Simulation summary

BiSeBr (P21/m) was studied in HSE06+D3, where its lowest optical-branch frequency at the BZ center (negative for an imaginary mode) equals 31.13 cm⁻¹.
Within DFT-r2SCAN, RbMgAgTe2 (I-4m2, tetragonal) (remark: doubtful: two programs disagree under PBEsol) is found to have a hole eff. mass (directional harmonic avg.) of 0.898 m₀.
Within DFT-r2SCAN, 2H-gold is found to have a unit cell dimension a of 2.886 angstrom, a crystal density of 18.62 g/cm³, an average nearest-neighbour interatomic distance of 2.886 angstrom, a minimum first-shell coordination distance d_min of Au of 2.886 angstrom and a first-shell Au bond distance (max.) of 2.951 angstrom. In experiments on it, a = 2.9, c = 4.88 Å (diffraction). In experiments on Au (native gold, Fm-3m), the density is 19.3 g/cm³.
MgGa2 (P6/mmm) was studied in DFT-r2SCAN, where its density of states within about 0.2 eV of the Fermi energy equals 0.314 states/eV per atom, its direction-averaged Drude plasma frequency equals 9.896 eV, its ab-plane unscreened plasma frequency equals 9.685 eV, its unscreened plasma frequency along c equals 10.30 eV, its direction-averaged resistivity scaling figure of merit (ρ0λ) equals 7.692 10⁻¹⁶ Ω m² and its ρλ perpendicular to the c-axis equals 7.960 10⁻¹⁶ Ω m².